First-principles data

With GGA-PBEsol, we obtain for SrGe4Se4S [Immm] a volume of 23 Å³/atom.
With r2SCAN+D3(BJ), we obtain for SnSeTe [P1] a volume of 34 Å³/atom.
With GGA-PBEsol, we obtain for PbCu2SiTe4 [I222] a volume of 26 Å³/atom.
Calculations on ZrSeTe [P3m1] with r2SCAN+D3(BJ) yield a volume of 28 Å³/atom.
With EAM (force field), we obtain for Cu3AgPd2 [I4/mmm] (remark: doubtful: it relaxed to a cell whose proportions differ from the given one's by over 8%) a volume of 14 Å³/atom.
Calculations on C18H12Br4 [P-1] (under an applied pressure of 6 GPa) with BEEF-vdW yield a volume of 10 Å³/atom.
Calculations on Mo3V5 [P4/mmm] with GGA-PBEsol yield a volume of 14 Å³/atom.
Calculations on Mg3ZnPb2S4Se2 [P1] (-1.5% biaxial strain in the (001) plane) with PET-OMat-S (machine-learned potential) yield a volume of 27 Å³/atom.
Calculations on 1T-PdSe2 [P-3m1] with DFT-LDA yield a volume of 19 Å³/atom. In the lab, PdSe2 (Pbca) shows a volume of 21.20 Å³/atom (diffraction).
Calculations on La2In2Ge [Cmcm] with GGA-PBEsol yield a volume of 28 Å³/atom.
Calculations on ReRh3As4 [Pm] with PET-OMAD-S (machine-learned potential) yield a volume of 15 Å³/atom.
With SevenNet-l3i5 (machine-learned potential), we obtain for Ni2Co2Ti3ZrGe4 [Pm] a volume of 14 Å³/atom.
Calculations on PdCuMg4Ge2 [P-6m2] ([1-100] axis strained uniaxially by -1%) with BEEF-vdW yield a volume of 19 Å³/atom.
Calculations on CuTa [Pm-3m] with SG4 yield a volume of 15 Å³/atom.
With r2SCAN+rVV10, we obtain for MgCd3S2Te2 [R3m] a volume of 29 Å³/atom.
With r2SCAN meta-GGA, we obtain for SnSi7C3Ge5 [R3m] a volume of 18 Å³/atom.
Calculations on HgAg2GeSOTe2 [P1] (ε_biax = +1% in the (001) plane) with GGA-PBEsol yield a volume of 23 Å³/atom.
With Stillinger-Weber (force field), we obtain for HgZn4S2Te3 [R3m] (-1% biaxial strain in the (0001) plane) a volume of 25 Å³/atom.
With rev-vdW-DF2, we obtain for Sc2SeTe2 [R3m] a volume of 27 Å³/atom.
With GGA-PBEsol, we obtain for AlIn5P4Sb2 [Cm] ([010] axis strained uniaxially by -0.5%) a volume of 27 Å³/atom.
Calculations on Zr2IrRu3 [R-3m] with r2SCAN meta-GGA yield a volume of 17 Å³/atom.
With EAM (force field), we obtain for B19 TiAu [Pmma] (at 5 GPa) a volume of 17 Å³/atom. Experiment gives TiAu (Pm-3m) at ambient pressure a volume of 17.23 Å³/atom (diffraction).
With GGA-PBEsol, we obtain for SnAg2SrS4 [I222] ([010] axis strained uniaxially by -0.8%) a volume of 23 Å³/atom.
Calculations on Al2Au2SeS3 [C2] with HSE06 hybrid DFT yield a volume of 22 Å³/atom.
Calculations on Al5IrCoTa [P1] with MACE-MPA-0 (machine-learned potential) (remark: doubtful: it relaxed to a cell whose proportions differ from the given one's by over 8%) yield a volume of 14 Å³/atom.
Calculations on Cr2V3 [R-3m] with GGA-PBEsol yield a volume of 12 Å³/atom.
With GGA-PBEsol, we obtain for 6H-barium ruthenium trioxide [P6_3/mmc] a volume of 13 Å³/atom. As measured, BaRuO3 (R-3m) has a volume of 13.78 Å³/atom (diffraction).
With HSE06 hybrid DFT, we obtain for ordered BaSi0.25Ge0.75 [Cm] a volume of 33 Å³/atom.
With HSE06 hybrid DFT, we obtain for Ni2TaZn [P4/mmm] a volume of 13 Å³/atom.
With HSE06+D3, we obtain for CCl3F3Si [C2/m] (under an applied pressure of 6 GPa) a volume of 16 Å³/atom. When CCl3F3Si (C2/m) at ambient pressure is measured, the volume is 21.24 Å³/atom (diffraction).
With GGA-PBEsol, we obtain for Ga6PSb5 [Pmmm] a volume of 21 Å³/atom.
Calculations on PbSn3Au2 [P4_2/mcm] with r2SCAN meta-GGA yield a volume of 26 Å³/atom.